At the DFT (r2SCAN) level, Sr₂PbSnO₆ (space group Fm3̄m) (remark: doubtful) shows a harmonic mean of the directional hole effective masses of 1.089 m_e.

According to DFT-PBE, Hf₂ZrMoSi₄ (space group Pmmm) has an E_f of -0.35 eV atom⁻¹.

According to DFT-PBE, Pb₂SnTiO₆ (space group P4mm) (-1.5% biaxial strain in the (001) plane) (remark: doubtful) has a c of 4.577 Å and a strain perpendicular to the (001) plane of 6.295 %.

According to DFT-PBE, GeMo3C3Sn (space group P3m1) has a mean atomic volume of 15.8 Å^3/atom.

According to DFT-PBEsol, Cs₂HgCl₄ (space group P2₁) (remark: doubtful) has a harmonic mean of the directional hole effective masses of 1.415 m_e.

At the DFT (r2SCAN) level, MgCdZn2Te4 (space group Cm) (+1.5% biaxial strain in the (001) plane, other dimensions held) shows a theoretical direct band gap of 1.653 eV.

According to DFT (LDA), wurtzite GaP (space group P6₃mc) has a mean atomic volume of 19.9 Å^3/atom. Experiment gives GaP (F-43m) a volume of 20.24 Å³/atom (diffraction).

According to DFT-PBE, MgSiAs₂ (space group Pna2₁) has a minimum optical phonon frequency ω_min at the Γ point (imaginary modes negative) of 60.06 cm-1.

At the SevenNet-l3i5 (machine-learned potential) level, YSi2TaO8 (space group I-4m2) (+2% uniaxial strain along [100]) shows an elastic strain energy of 4.464 meV/atom and an axial stress under uniaxial loading (tensile positive) of 6.101 GPa.

According to DFT (LDA), ZrTiO4 (space group P-4m2) has a theoretical direct band gap of 2.404 eV. Experimentally, ZrTiO4 (alloy, Pbcn) has a band gap of 3.65 eV (diffuse reflectance at room temperature).

At the PBE+U level, KFeZn₃F₉ (space group P6̄c2) shows a net spin moment of 0.29 Bohr magnetons per atom.

According to DFT-PBEsol, BeZnSTe (space group Cm) (+1.6% biaxial strain in the (001) plane, other dimensions held) (remark: doubtful) has a harmonic mean of the directional hole effective masses of 0.314 m_e.

At the GLLB-SC level, ordered SnS₀.₅Se₁.₅ (space group P3̄m1) (+1% biaxial strain in the (0001) plane) shows an average electron effective mass of 0.38 m_e.

According to PBE0, Ga₂TiO₅ (space group C2/c) (-0.8% uniaxial strain along [010]) has a theoretical direct band gap of 4.987 eV.

At the DFT-PBEsol level, ordered In₀.₅Al₀.₅P (space group P3m1) (+3% uniaxial strain along [1-100]) shows a theoretical direct band gap of 1.118 eV. In the lab, In0.5Al0.5P (alloy, F-43m) shows a smallest direct gap of 2.61 eV (film, 6e+17 carriers per cm³, p-type cladding layer in laser structure, photoreflectance).

According to MACE-MPA-0 (machine-learned potential), HfWCGe (space group R3m) (remark: without LO-TO splitting) has a highest-frequency Γ mode without LO–TO splitting of 482 cm-1.

At the DFT (r2SCAN) level, LuS (space group P63/mmc) shows an E_f of -2.03 eV atom⁻¹. Experimentally, LuS (Fm-3m) has a formation enthalpy of -416.6 kJ/mol (powder, 298 K, Knudsen effusion mass spectrometry with Gibbs-Duhem integration).

According to DFT (r2SCAN), In₄GaBP₆ (space group Cm) has an average electron effective mass of 0.18 m_e.

According to optB88-vdW, wurtzite CdSe (space group P6₃mc) (remark: without LO-TO splitting) has a highest-frequency Γ mode without LO–TO splitting of 181 cm-1.

According to DFT-PBEsol, Sr₂HfRuO₆ (space group P4/mmm) (remark: not the ground state; doubtful) has a net spin moment of 0.09 Bohr magnetons per atom.

According to DFT-PBEsol, ordered Zr₀.₅Ti₀.₅Ir₂ (space group F4̄3m) (at 5 GPa) has a length of lattice vector a of 7.236 Å, a ρ_calc of 15.92 g/cm^3, a nearest-neighbor distance averaged over all atoms of 2.702 Å, a distance from iridium to the closest atom in its first coordination shell of 2.553 Å, a distance from Ir to its farthest first-shell neighbor of 2.564 Å and a dilatation ΔV/V of -1.742 %.

According to DFT-PBEsol, ordered AlAs₀.₅P₀.₅ (space group Imm2) has a ρ_calc of 3.889 g/cm^3, a nearest-neighbor distance averaged over all atoms of 2.556 Å, a length of lattice vector a of 3.401 Å, a lattice parameter b of 3.511 Å, a c of 11.43 Å and a ⟨d⟩ from the Al site to its 6 NNs of 2.608 Å.

At the DFT-PBEsol level, In4AlN5 (space group I4/mmm) shows a mean atomic volume of 11.8 Å^3/atom.

According to r2SCAN+rVV10, CuBiTe₂ (space group R3̄m) has an electronic DOS in a window of about ±0.2 eV centered on the Fermi energy of 0.262 states/eV per atom and an average vF of 6.163 10⁵ m/s.

At the PET-OMAD-S (machine-learned potential) level, CaPbTi₂O₆ (space group P4mm) (+1.2% uniaxial strain along [110]) shows an elastic strain energy of 0.974 meV/atom and an axial stress under uniaxial loading (tensile positive) of 2.237 GPa.

According to PET-MAD-S 1.6 (machine-learned potential), ordered Sn₁.₅Ge₁.₅N₄ (space group R3) has an E_f of 0.11 eV atom⁻¹.

According to DFT-PBEsol, Au₃In (space group Pm3̄m) has a mean atomic volume of 17.9 Å^3/atom. Experimentally, Au3In (Pmmn) has a volume of 17.98 Å³/atom (diffraction).

According to r2SCAN+D3(BJ), Sr₂MgMoO₆ (space group I4/m) (-2.4% uniaxial strain along [100]) has a mean atomic volume of 12.0 Å^3/atom. Experiment gives unstrained Sr2MgMoO6 (P-1) a volume of 12.27 Å³/atom (diffraction).

According to DFT-PBEsol, YScGaN₃ (space group P3m1) (-2.4% biaxial strain in the (0001) plane) (remark: without LO-TO splitting) has a highest-frequency Γ mode without LO–TO splitting of 640 cm-1.

According to HSE06+SOC, Si3Sn (space group P-4m2) has a theoretical band-gap energy of 0.67 eV.

According to DFT-PBE, InSn (space group P6₃/mmc) has a mean atomic volume of 30.6 Å^3/atom.

According to DFT-PBEsol, Fe₃Sn (space group P6₃/mmc) (spins ferromagnetic) has an E_f of 0.01 eV atom⁻¹.